DFT results

vanadium dioxide in I41/amd, tetragonal by BEEF-vdW → net moment 0.33 μB/atom
YFe2O6 in P-31m, trigonal by HSEsol → net moment 0.56 μB/atom
Mn2NiZnC in P4/mmm, tetragonal by PBEsol → net moment 0.81 μB/atom
LaNd2SnO in P4/mmm by PBEsol+SOC (remark: doubtful: the cells may be in different spin or electronic states, so their differences needn't come from the stated change) → net moment 1.57 μB/atom
YCoF5 in C2/c, monoclinic by HSE06 → net moment 0.43 μB/atom
FeCuSi in Cmcm, orthorhombic by HISS → net moment 0.00 μB/atom
manganese tetraboride in Immm, orthorhombic, spin spiral with a rotation angle of 120° by LDA → net moment 0.00 μB/atom
BaCaRuAlO6 in F-43m, cubic by rVV10 (remark: not the ground state) → net moment 0.30 μB/atom
Co3Pd2Pt3 in P3m1 by PBEsol → net moment 0.93 μB/atom
CuFeSb in P4/nmm by rVV10 → net moment 0.76 μB/atom; vs lab value: saturation moment per atom = 0.5667 μB (polycrystal, 2 K, SQUID magnetometry)
CrPt3 in I4/mmm, tetragonal, alternating spin-up and spin-down (100) planes by r2SCAN → net moment 0.00 μB/atom; vs lab value: Cr0.25Pt0.75 (Pm-3m): saturation moment per atom = 0.63 μB (spontaneous magnetization)
BaGd2Se3 in C2/m, monoclinic by PBEsol → net moment 0.00 μB/atom
ordered TiMnIrGa0.5Al0.5 in P-4m2, tetragonal by r2SCAN (remark: doubtful) → net moment 0.80 μB/atom
beta-oxygen by r²SCANh → net moment 1.00 μB/atom
C30H15IN9 in P1, triclinic, under 1 GPa by HSE06+D3(BJ) (remark: doubtful: a missing or small moment may come from starting with too little spin, or none) → net moment 0.00 μB/atom
Y2Co4Si3P in P4mm, spins alternating (001) planes by HSE06 → net moment 0.15 μB/atom
LaTiAl2O6 in P4/mmm, tetragonal by r²SCAN+SOC → net moment 0.10 μB/atom
Ca2Hf2Ni11Pd in I4/mmm by BEEF-vdW → net moment 0.10 μB/atom
U2Rh2Ga in P4/mbm by PBEsol → net moment 0.46 μB/atom
TiVSn2S8 in P2/m, monoclinic by BEEF-vdW → net moment 0.07 μB/atom
AuCoCl3 in Cmc21, orthorhombic, lattice fixed to that of AgCoCl3 by r²SCAN+D3(BJ) → net moment 0.60 μB/atom
ScFeO3 in R-3c, rhombohedral by LDA → net moment 0.69 μB/atom
cubic Laves phase PuNi2 by AM05 (remark: doubtful: the run may have ended in a false, metastable or unconverged electronic or spin state) → net moment 0.00 μB/atom
CmS2 in P21/m, monoclinic by PBEsol+D4 → net moment 0.00 μB/atom
LaCo in P63/mmc, hexagonal, (0001) in-plane biaxial strain of -0.5% by r2SCAN (remark: doubtful) → net moment 0.29 μB/atom
Cr3GaTiSe8 in R3m, rhombohedral, 120° spin structure by PBEsol → net moment 0.00 μB/atom
Zr2VS2Se4 in P3m1, trigonal by r2SCAN → net moment 0.12 μB/atom
VNbO4 in I-4m2, tetragonal by LDA → net moment 0.30 μB/atom
Mn6CN2 in P-31m, trigonal, under 15 GPa by LDA (remark: doubtful: it relaxed to a cell whose proportions differ from the given one's by over 8%) → net moment 0.00 μB/atom
Co5Si in Cmmm, orthorhombic, lattice fixed to that of Co5Ge by PBEsol → net moment 1.00 μB/atom
VSnPtS6 in P3m1, trigonal by r²SCAN+rVV10 → net moment 0.11 μB/atom
Na3CrH6 in C2/m, monoclinic, (001) in-plane biaxial strain of -1.5% by PBEsol → net moment 0.30 μB/atom